DFT (LDA) gives ordered Cd0.5Zn0.5O (P3m1, #156) a heat of formation of -1.32 eV/atom. r2SCAN+D4 predicts that ordered Cd0.2Zn0.8S0.6Se0.4 (R3m, #160) has a heat of formation of -0.89 eV/atom. DFT-r2SCAN predicts that Ge2CO6 (C222) has a heat of formation of -1.35 eV/atom. DFT (LDA) predicts that Si3C2Ge (P3m1) (remark: doubtful: it includes the strain energy of another functional's geometry) has a heat of formation of 0.18 eV/atom. DFT-r2SCAN predicts that WHf3O8 (C222, #21) has a heat of formation of -3.25 eV/atom. AM05 gives Cu3SbS4 (I-43m, #217) a heat of formation of 0.34 eV/atom. In experiments on Cu3SbS4 (I-42m), the formation enthalpy is -248 kJ/mol (powder, 298 K, EMF). PET-OMAD-S (machine-learned potential) predicts that Pb2Si3C5 (R3m) has a heat of formation of 0.68 eV/atom. RPBE predicts that Hf2N2S (P63/mmc) has a heat of formation of -1.81 eV/atom. PW91 predicts that Co4ZrCaSi4 (C2/m, #12) (remark: doubtful: it includes the strain energy of another functional's geometry) has a heat of formation of -0.67 eV/atom. DFT-PBEsol predicts that HgZnMgTe3 (C2221, #20) has a heat of formation of -0.44 eV/atom. MACE-MPA-0 (machine-learned potential) predicts that Cd2TiSnO6 (R3) has a heat of formation of -1.98 eV/atom. rev-vdW-DF2 predicts that Al4C2Ge (R3m, #160) has a heat of formation of 0.08 eV/atom. DFT-PBEsol gives GeBi2Se2Te2 (R3m, #160) a heat of formation of -0.05 eV/atom. DFT-PBEsol gives Ir5La (P6/mmm, #191) a heat of formation of -0.22 eV/atom. DFT-PBE predicts that ordered RuGe0.25Si0.75 (R3, #146) (remark: doubtful: it includes the strain energy of another functional's geometry) has a heat of formation of -0.50 eV/atom. SevenNet-0 (machine-learned potential) predicts that Ti3BaO6 (P4/mmm, #123) has a heat of formation of -2.70 eV/atom. AM05 predicts that LiCaSn (P-6m2) has a heat of formation of -0.55 eV/atom. DFT-PBEsol gives 4H-zinc sulfide (P63mc, #186) a heat of formation of -0.82 eV/atom. Experimentally, ZnS (zincblende, F-43m) has a formation enthalpy of -206 kJ/mol (298.15 K). DFT-PBEsol predicts that Pt4Ni4Ge3Ti5 (Pm) has a heat of formation of -0.63 eV/atom. DFT-PBEsol predicts that ScInO3 (Cc) has a heat of formation of -2.56 eV/atom. DFT-PBE gives Ni5Te8 (P-3m1, #164) a heat of formation of -0.22 eV/atom. DFT-PBE predicts that Ni5Co8B4 (Cmmm, #65) has a heat of formation of -0.07 eV/atom. r2SCAN+rVV10 predicts that AlGa3In2Sb6 (P3m1, #156) has a heat of formation of -0.17 eV/atom. DFT-PBE predicts that HfZrO4 (R-3m) has a heat of formation of -3.36 eV/atom.